formula; symmetry; system; functional; remark; result; observed
CoRh; R-3m; +3.6% (11-20) biaxial strain; GGA-PBE; -; "density of states within about 0.2 eV of the Fermi level 1.446 states/eV per atom; mean Fermi velocity 3.386 10⁵ m/s; spin polarisation near the Fermi level -43.41 %; largest spin moment on one atom 1.994 μB; energy relative to the unstrained cell 39.58 meV/atom; mean in-plane stress, positive in tension 13.10 GPa"; -
AlBN2; Amm2; -; DFT-LDA; -; volume 10.1 Å³/atom; -
GeSSe; P3m1; -; DFT-LDA; without LO-TO splitting; top optical phonon 353 cm-1; -
Bi2Te3; -; 2D sheet; GGA-PBEsol; -; ionization energy 5.27 eV; -
MgSnO2; P4mm; -; PBEsol0; -; calculated band gap 2.86 eV; -
Al; Fm-3m; -; GGA-PBE; -; volume 16.5 Å³/atom; volume = 16.41 Å³/atom (diffraction)
ZnCdSSe; Pmm2; -; GGA-PBE; -; calculated smallest direct gap 0.876 eV; Cd0.5Zn0.5S0.5Se0.5 (wurtzite, P63mc): band gap = 2.45 eV (film, 300 K, optical transmission)
SnPdNiAu; P3m1; +1.2% (11-20) biaxial strain; GGA-PBE; -; volume 18.8 Å³/atom; -
SnZnCa8O10; R-3m; -; MACE-MPA-0 (machine-learned potential); -; lowest optical phonon at the zone centre (negative if imaginary) -52.58 cm⁻¹; -
ordered SnS0.5Se0.5; Pmm2; -; DFT-LDA; -; volume 24.6 Å³/atom; -
chalcopyrite CuGaTe2; I-42d; +1.6% biaxial strain in the (001) plane; PBE0; -; calculated smallest direct gap 1.640 eV; unstrained CuGaTe2 (chalcopyrite, I-42d): band gap = 1.23 eV
Al6PAs5; Pm; -; GGA-PBE; doubtful: it includes the strain energy of another functional's geometry; energy of formation -0.52 eV/atom; -
Al2GaN3; P3m1; P3m1 ordered phase, 17% dissimilar pairs; GGA-PBEsol; -; "lattice constant a 3.136 Å; lattice constant c 15.17 Å; density 4.259 g/cm³; mean distance to the nearest neighbour 1.906 Å"; -
HgCdSTe; P3m1; +1% uniaxial strain parallel to [0001]; SevenNet-0+D3(BJ) (machine-learned potential); -; lowest optical phonon at the zone centre (negative if imaginary) 22.38 cm⁻¹; -
ReWTaAsP2; Cm; -; WC; -; density of states within about 0.4 eV of the Fermi level 0.494 states/eV per atom; -
3R-NbS2; -; -; PBE+D3(BJ); -; volume 18.6 Å³/atom; -
TlGaSe2; -; sheet; DFT-LDA; -; calculated smallest direct gap 0.709 eV; -
Cs2NaF3; P-3m1; -; GGA-PBEsol; -; calculated band gap 5.45 eV; -
C15 Mo2Hf; -; -; GGA-PBEsol; -; density of states within about 0.2 eV of the Fermi level 0.518 states/eV per atom; -
Ag2SrSi2; I4/mmm; +3% (001) biaxial strain; RPBE; -; calculated band gap 0.00 eV; -
PbSnSi6; R3m; -; GFN1-xTB (tight binding); without LO-TO splitting; top optical phonon 440 cm-1; -
Pb4CI4; I4/mmm; -; DFT-LDA; -; energy of formation -0.18 eV/atom; -
Al4SnCdO8; C2/m; -; SevenNet-l3i5 (machine-learned potential); without LO-TO splitting; top optical phonon 661 cm-1; -
ZrGeO4; Pmn2_1; +1.5% (100) biaxial strain; MS2; -; mean electron mass 0.36 m_e; -